Simulation summary

## WCrO₃F₃ [R3, rhombohedral]
r2SCAN+U results
site magnetic moment (max.): 2.36 Bohr magnetons
saturation magnetic polarisation Js: 0.00 T
min(E_non-FM) − EFM: -4 meV per magnetic atom

## In₂Au₇Pt [C2/m, monoclinic], no spin
r²SCAN results
formation energy: -0.15 eV/atom

## IrTeBr [C2/m, monoclinic]
HSE results
calculated VBM–CBM gap: 1.50 eV

## SnPd₆Sb [Fm3̄m, cubic]
r²SCAN results
incompressibility: 162 GPa

## cadmium telluride
r²SCAN results
ion-clamped dielectric constant (r²SCAN): 7.53
expt.: electronic permittivity 7.21

## Ga₆Mn₆Sc [Amm2, orthorhombic]
r²SCAN results
volume per atom: 15.4 Å³ per atom

## ZrV2H6 [I41md]
r²SCAN results
mass per unit volume: 5.30 g cm⁻³
energy relative to competing phases: 61 meV/atom
E_coh: 3.57 eV/atom
DOS at EF: 0.26 per eV per atom

## CrNiKF₆ [P4mm, tetragonal]
r2SCAN+U results
site magnetic moment (max.): 2.34 Bohr magnetons
saturation magnetic polarisation Js: 0.00 T
min(E_non-FM) − EFM: -26 meV per magnetic atom

## NaCsH₂ [P6₃/mmc, hexagonal]
HSE results
calculated minimum vertical gap between the valence and conduction bands: 3.53 eV

## Heusler InCu₂Y [Fm3̄m, cubic]
r²SCAN results
formation energy: -0.36 eV/atom

## Bi₃Sb₂Te₄I [R3m, rhombohedral]
r2SCAN+D4 results
formation energy: -0.24 eV/atom

## chalcopyrite copper gallium sulfide [I4̄2d, tetragonal]
r²SCAN results
mass per unit volume: 4.40 g cm⁻³
energy relative to competing phases: -68 meV/atom
expt.: density 4.4 g/cm³ (gallite, calculated from lattice constants, X-ray cell)

## TaNaRb₂S₄ [C2, monoclinic]
r2SCAN+rVV10 results
volume per atom: 31.1 Å³ per atom

## cobalt distannide [I4/mcm, tetragonal]
GGA-PBE results
formation energy: -0.04 eV/atom

## Mn₂K₃P₂F [Imm2, orthorhombic]
r²SCAN results
magnetic moment: 0.00 Bohr magnetons per atom

## lead(II) oxide [P4/nmm, tetragonal]
r2SCAN+U results
calculated minimum vertical gap between the valence and conduction bands: 2.53 eV
expt.: smallest direct gap 2.84 eV (300 K, optical absorption)

## Bi₂PtCs₂ [Cmcm, orthorhombic]
r2SCAN+rVV10 results
mass per unit volume: 7.35 g cm⁻³
energy relative to competing phases: -22 meV/atom
E_coh: 3.04 eV/atom

## ytterbium orthovanadate [Cmcm, orthorhombic]
r²SCAN results
formation energy: -3.00 eV/atom

## Hg₂TlLi₃Te₄ [I4̄m2, tetragonal]
HSE results
calculated minimum vertical gap between the valence and conduction bands: 1.61 eV

## RbCsSe [P4₁, tetragonal]
r2SCAN+rVV10 results
formation energy: -1.20 eV/atom

## HgCs₂Se₂ [Pbam, orthorhombic]
r2SCAN+rVV10 results
formation energy: -1.05 eV/atom

## CaSiB₂O₆ [I4/m, tetragonal]
GGA-PBE results
volume per atom: 9.8 Å³ per atom

## TiF4 [I4/mmm], no spin
r2SCAN+U results
volume per atom: 12.2 Å³ per atom

## ZnTi(BO3)2 [R-3]
r²SCAN results
formation energy: -2.61 eV/atom

## LaBaO₂Br [Cmcm, orthorhombic]
r2SCAN+D3 results
calculated minimum vertical gap between the valence and conduction bands: 3.92 eV

## lithium oxychloride [Pm3̄m, cubic]
GGA-PBE results
calculated minimum vertical gap between the valence and conduction bands: 4.86 eV

## UOsIrSi2 [P4/nmm]
r²SCAN results
volume per atom: 16.8 Å³ per atom

## TaNiBa₂O₆ [R3m, rhombohedral]
r²SCAN results
remark: the magnetic order is undecided
site magnetic moment (max.): 1.63 Bohr magnetons
saturation magnetic polarisation Js: 0.08 T
min(E_non-FM) − EFM: 0.0 meV per magnetic atom

## InHgPd₃Mg [P4mm, tetragonal]
r²SCAN results
volume per atom: 16.9 Å³ per atom

## B2 GaNi, compare: structure
BEEF-vdW against the same structure results
E − E_ref in BEEF-vdW (ref: lower-energy structure in the trial report): 38 meV/atom

## Mg₃LuRbSe₅ [R3m, rhombohedral]
r2SCAN+rVV10 results
calculated minimum vertical gap between the valence and conduction bands: 2.91 eV

## Ni₃La [R3̄m, rhombohedral]
GGA-PBEsol results
mass per unit volume: 8.94 g cm⁻³
DOS at EF: 0.95 per eV per atom